Cs3CeSb2Te6 [C2/m] by hybrid DFT (HSE06) => computed smallest direct gap 2.04 eV
C9H10ClCuNO3P [P-1] by hybrid DFT (HSE06) => computed smallest direct gap 3.43 eV, computed band-gap energy (incl. SOC) 3.41 eV
molybdenum ditelluride (MoTe2) [P-6m2] by GW (G0W0 from r²SCAN) => computed smallest direct gap 1.40 eV, renormalisation factor Z at the valence-band maximum 0.72, renormalisation factor Z at the conduction-band minimum 0.74, computed band-gap energy (incl. SOC) 1.23 eV, computed lowest direct bandgap including spin-orbit interaction 1.26 eV; vs measured: MoTe2 (2H): band gap 1.0 eV (indirect); MoTe2 (P63/mmc): smallest direct gap 1.03 eV (room-temperature photoluminescence)
ordered Cs1.5Na0.5MoO4 [P-3m1] by hybrid DFT (HSE06) => computed smallest direct gap 6.12 eV, computed band-gap energy (incl. SOC) 6.08 eV
weberite Na2CuInF7 by hybrid DFT (HSE06) => computed smallest direct gap 4.80 eV
CuMgPt2O6 [Cmmm] by hybrid DFT (HSE06) => computed smallest direct gap 2.48 eV, computed band-gap energy (incl. SOC) 2.33 eV
ZnCrP2O7 [P2_1/c] by hybrid DFT (HSE06) => computed smallest direct gap 3.86 eV
AuF [P21/m] by hybrid DFT (HSE06) => computed smallest direct gap 0.46 eV, computed band-gap energy (incl. SOC) 0.22 eV, computed lowest direct bandgap including spin-orbit interaction 0.52 eV
TlCeS2 [R-3m] by hybrid DFT (HSE06) => computed smallest direct gap 3.21 eV
Gd6IrCl11 [C2/m] by r²SCAN+rVV10 => computed smallest direct gap 0.56 eV, computed band-gap energy (incl. SOC) 0.40 eV
Fr3ThF7 [Cm] by hybrid DFT (HSE06) => computed smallest direct gap 7.29 eV, computed band-gap energy (incl. SOC) 6.91 eV, computed lowest direct bandgap including spin-orbit interaction 7.00 eV
Rb2PdBr4Cl2 [I4/mmm] by hybrid DFT (HSE06) => computed smallest direct gap 1.41 eV, computed band-gap energy (incl. SOC) 1.20 eV
Bi2MnGeS6 [R3] by hybrid DFT (HSE06) => computed smallest direct gap 1.32 eV, computed band-gap energy (incl. SOC) 1.19 eV
cubic double perovskite Sr2CdWO6 [Fm-3m] by DFT (r2SCAN) => computed smallest direct gap 3.57 eV, computed band-gap energy (incl. SOC) 3.29 eV
LaLuS3 [Cmcm] by hybrid DFT (HSE06) => computed smallest direct gap 2.04 eV, computed band-gap energy (incl. SOC) 1.53 eV
La3UO7 [Cmcm] by hybrid DFT (HSE06) => computed smallest direct gap 3.67 eV
Sr3ZrSi2O9 [P2_1/c] by DFT (r2SCAN) => computed smallest direct gap 5.23 eV
KPuVBr6 [P-31c] by hybrid DFT (HSE06) => computed smallest direct gap 2.71 eV
ordered CsMg0.5Zn0.5P [Ibam] by hybrid DFT (HSE06) => computed smallest direct gap 1.50 eV, computed band-gap energy (incl. SOC) 1.47 eV
MgOsF6 [R-3] by DFT (r2SCAN) => computed smallest direct gap 0.70 eV, computed band-gap energy (incl. SOC) 0.65 eV
LiCmTi2O6 [Pmc2_1] by hybrid DFT (HSE06) => computed smallest direct gap 4.24 eV, computed band-gap energy (incl. SOC) 3.63 eV
Ca2GeSe4 [P2_1] by r²SCAN+rVV10 => computed smallest direct gap 1.88 eV
BaFeF4 [Cmc2_1] by hybrid DFT (HSE06) => computed smallest direct gap 4.00 eV
C7H9NOS [P2_1/c] by hybrid DFT (HSE06) => computed smallest direct gap 4.70 eV, computed band-gap energy (incl. SOC) 4.70 eV